DFT results

[PBE0] beta-Ge3N4 [P63/m]: calculated largest spacing between adjacent energy levels near the Fermi level = 4.145 eV, calculated HOMO-LUMO energy gap ΔEHL = 4.145 eV
[DFT (LDA)] BiSbTe3, Si substituting for Sb in a sheet, under +0.8% of biaxial strain in its plane, 25% Si (remark: doubtful: the moment doesn't fit the electron count, so bands are partly filled on this k-mesh): calculated largest spacing between adjacent energy levels near the Fermi level = 0.262 eV, calculated HOMO-LUMO energy gap ΔEHL = 0.000 eV
[hybrid DFT (HSE06)] Sn₃Ge₂SiN₈ [Pm], S-for-N substitution (S_N) (site 1 of 8), S doping level: 6.25%: calculated largest spacing between adjacent energy levels near the Fermi level = 0.825 eV, calculated HOMO-LUMO energy gap ΔEHL = 0.393 eV, total spin moment per cell = 0.996 Bohr magnetons, maximum atom-resolved spin moment = 0.189 Bohr magnetons
[HSE03] CuAu-ordered In₀.₅Al₀.₅As: calculated largest spacing between adjacent energy levels near the Fermi level = 1.147 eV, calculated HOMO-LUMO energy gap ΔEHL = 1.147 eV
[DFT (PBE)] ordered Ga₀.₅Al₁.₅O₃ [R3], neutral O vacancy defect (Vac_O) (site 1 of 2), supercell size: 40 atoms: calculated largest spacing between adjacent energy levels near the Fermi level = 2.794 eV, calculated HOMO-LUMO energy gap ΔEHL = 2.794 eV [expt.: Ga0.5Al1.5O3 (alloy, R-3c): band gap = 7.88 eV (film, XPS energy-loss onset)]
[DFT (LDA)] ordered Ge₀.₂₅Si₀.₇₅ [P3m1]: calculated largest spacing between adjacent energy levels near the Fermi level = 0.514 eV, calculated HOMO-LUMO energy gap ΔEHL = 0.514 eV
[DFT (r2SCAN)] ordered Ge₁.₅Si₁.₅N₄ [Imm2]: calculated largest spacing between adjacent energy levels near the Fermi level = 2.720 eV, calculated HOMO-LUMO energy gap ΔEHL = 2.720 eV
[rSCAN] GaAlAsSb [R3m], Si substituting for As, under +0.8% of biaxial strain in the (0001) plane (on the ordered crystal's own axes), 1 in 7: calculated largest spacing between adjacent energy levels near the Fermi level = 0.832 eV, calculated HOMO-LUMO energy gap ΔEHL = 0.000 eV
[DFT (LDA)] ordered Ge₀.₅Si₀.₅O₂ [C222₁], neutral Si on the Ge site (Si_Ge), supercell size: 24 atoms: calculated largest spacing between adjacent energy levels near the Fermi level = 4.530 eV, calculated HOMO-LUMO energy gap ΔEHL = 4.530 eV
[hybrid DFT (HSE06)] K₃ZnH₅ (potassium zinc hydride) [I4/mcm], neutral Zn vacancy defect (Vac_Zn), supercell size: 36 atoms: calculated largest spacing between adjacent energy levels near the Fermi level = 2.905 eV, calculated HOMO-LUMO energy gap ΔEHL = 1.195 eV, total spin moment per cell = 2 Bohr magnetons, maximum atom-resolved spin moment = 0.029 Bohr magnetons
[hybrid DFT (HSE06)] tin diselenide, neutral Se on the Sn site (Se_Sn) in a sheet, supercell size: 36 atoms: calculated largest spacing between adjacent energy levels near the Fermi level = 1.445 eV, calculated HOMO-LUMO energy gap ΔEHL = 1.445 eV
[DFT (PBE)] cubic BaF2 [Fm-3m]: calculated largest spacing between adjacent energy levels near the Fermi level = 6.656 eV, calculated HOMO-LUMO energy gap ΔEHL = 6.656 eV [expt.: band gap = 10.5 eV]
[PBEsol+D3(BJ)] InAl2P2As [P3m1]: calculated largest spacing between adjacent energy levels near the Fermi level = 0.668 eV, calculated HOMO-LUMO energy gap ΔEHL = 0.668 eV
[DFT (PBE)] Na₅H₇Se₄O₁₈ [P1̄], Te-for-Se substitution (Te_Se) (site 1 of 2), sublattice concentration 1/4: calculated largest spacing between adjacent energy levels near the Fermi level = 2.510 eV, calculated HOMO-LUMO energy gap ΔEHL = 2.510 eV
[r2SCAN+D3(BJ)] GaAl₂PAs₂ [Pm], neutral H interstitial defect (Hᵢ), supercell size: 24 atoms: calculated largest spacing between adjacent energy levels near the Fermi level = 1.135 eV, calculated HOMO-LUMO energy gap ΔEHL = 0.000 eV
[DFT (LDA)] HfSnO4 [Cmmm], F substituting for O (next to 2 Hf and 1 Sn), under +3% of biaxial strain in the (001) plane ({001} on the underlying tetragonal axes), 25% F: calculated largest spacing between adjacent energy levels near the Fermi level = 1.625 eV, calculated HOMO-LUMO energy gap ΔEHL = 0.000 eV
[WC] ordered Mg₀.₇₅Zn₀.₂₅O [Pm], neutral O vacancy defect (Vac_O) (site 2 of 4), supercell size: 32 atoms: calculated largest spacing between adjacent energy levels near the Fermi level = 2.216 eV, calculated HOMO-LUMO energy gap ΔEHL = 2.216 eV
[HSE06@PBE] zinc blende aluminum arsenide [F4̄3m], neutral As on the Al site (As_Al), supercell size: 32 atoms: calculated largest spacing between adjacent energy levels near the Fermi level = 0.861 eV, calculated HOMO-LUMO energy gap ΔEHL = 0.861 eV [expt.: undoped AlAs (F-43m): band gap = 2.17 eV (indirect, approximate)]
[DFT (PBE)] KNaMg2F6 [P4/mmm]: calculated largest spacing between adjacent energy levels near the Fermi level = 6.598 eV, calculated HOMO-LUMO energy gap ΔEHL = 6.598 eV
[DFT (r2SCAN)] rhombohedral aluminum carbide, Mg-for-Al substitution (Mg_Al) (site 2 of 2), sublattice concentration 1/16: calculated largest spacing between adjacent energy levels near the Fermi level = 2.057 eV, calculated HOMO-LUMO energy gap ΔEHL = 0.000 eV [expt.: undoped Al4C3 (R-3m): band gap = 2.0 eV (approximate value)]
[DFT (PBE)] willemite-II silicon nitride [I4̄3d], neutral Si vacancy defect (Vac_Si), supercell size: 28 atoms: calculated largest spacing between adjacent energy levels near the Fermi level = 3.231 eV, calculated HOMO-LUMO energy gap ΔEHL = 0.000 eV [expt.: undoped Si3N4 (amorphous): band gap = 5.0 eV (stoichiometric)]
[B3LYP] Li2MnN2 [P-3m1], O substituting for N, 1 in 18: calculated largest spacing between adjacent energy levels near the Fermi level = 1.645 eV, calculated HOMO-LUMO energy gap ΔEHL = 0.051 eV, total spin moment per cell = 26 Bohr magnetons, maximum atom-resolved spin moment = 2.665 Bohr magnetons
[DFT (r2SCAN)] ordered In₁.₅Ga₀.₅S₃ [R3]: calculated largest spacing between adjacent energy levels near the Fermi level = 1.038 eV, calculated HOMO-LUMO energy gap ΔEHL = 1.038 eV
[DFT (PBEsol)] tin nitride [P31c]: calculated largest spacing between adjacent energy levels near the Fermi level = 0.293 eV, calculated HOMO-LUMO energy gap ΔEHL = 0.293 eV [expt.: Sn3N4 (γ, spinel, Fd-3m): band gap = 1.55 eV]
[PBE0@PBE] ordered Zr₀.₇₅Hf₀.₂₅O₂ [Amm2]: calculated largest spacing between adjacent energy levels near the Fermi level = 6.881 eV, calculated HOMO-LUMO energy gap ΔEHL = 6.881 eV
[PBE0@PBE] ordered Hf₀.₅Zr₀.₅O₂ [P4̄m2], Bi-for-Zr substitution (Bi_Zr), sublattice concentration 1/4: calculated largest spacing between adjacent energy levels near the Fermi level = 4.188 eV, calculated HOMO-LUMO energy gap ΔEHL = 1.561 eV, total spin moment per cell = 1 Bohr magnetons, maximum atom-resolved spin moment = 0.166 Bohr magnetons
[DFT (r2SCAN)] PbSb2O6-type calcium metaantimonate, N-for-O substitution (N_O), N doping level: 16.7%: calculated largest spacing between adjacent energy levels near the Fermi level = 1.803 eV, calculated HOMO-LUMO energy gap ΔEHL = 1.803 eV [expt.: undoped CaSb2O6 (layered structure, P-31m): band gap = 3.6 eV]
[DFT (PBE)] Ga2Al3P5 [Imm2]: calculated largest spacing between adjacent energy levels near the Fermi level = 1.640 eV, calculated HOMO-LUMO energy gap ΔEHL = 1.640 eV
[DFT (PBE)] wurtzite cadmium selenide [P6₃mc]: calculated largest spacing between adjacent energy levels near the Fermi level = 0.533 eV, calculated HOMO-LUMO energy gap ΔEHL = 0.533 eV [expt.: band gap = 1.8 eV (hexagonal)]
[HSE06@PBE] ordered In₀.₅Al₀.₅Sb [P4̄m2]: calculated largest spacing between adjacent energy levels near the Fermi level = 1.169 eV, calculated HOMO-LUMO energy gap ΔEHL = 1.169 eV
[r2SCAN+rVV10] beta-H₂NiO₂, Cu-for-Ni substitution (Cu_Ni), sublattice concentration 1/9: calculated largest spacing between adjacent energy levels near the Fermi level = 1.721 eV, calculated HOMO-LUMO energy gap ΔEHL = 0.000 eV [expt.: H2NiO2 (P-3m1): optical gap = 3.7 eV (approximate, p-type, discharged electrode material, optical absorption)]
[PW91] Li₂TaSbO₆ [R3], neutral Li vacancy defect (Vac_Li) (site 1 of 2), supercell size: 40 atoms: calculated largest spacing between adjacent energy levels near the Fermi level = 2.942 eV, calculated HOMO-LUMO energy gap ΔEHL = 0.000 eV